Computed values

alpha-Ga₄GeO₈, [010] axis strained uniaxially by +3% by r²SCAN → a 12.05 Å, cell length b 3.102 Å, unit cell dimension c 9.351 Å, mass per unit volume 5.554 g/cc, average distance from each atom to its closest neighbor 1.861 Å, shortest bond length from O to its first coordination sphere 1.829 Å [observed: Ga4GeO8 (C2/m): a = 12.169, b = 3.005, c = 9.414 Å (diffraction, on the paper's own axes)]
Gd2BiO2 in I4/mmm, -2% biaxial strain in the (001) plane by PBEsol → a 3.793 Å, unit cell dimension c 13.68 Å, mass per unit volume 9.373 g/cc, average distance from each atom to its closest neighbor 2.483 Å, shortest bond length from O to its first coordination sphere 2.228 Å, longest center-to-vertex distance in the O coordination polyhedron 2.228 Å [observed: unstrained Gd2BiO2 (I4/mmm): a = 3.918 Å (powder)]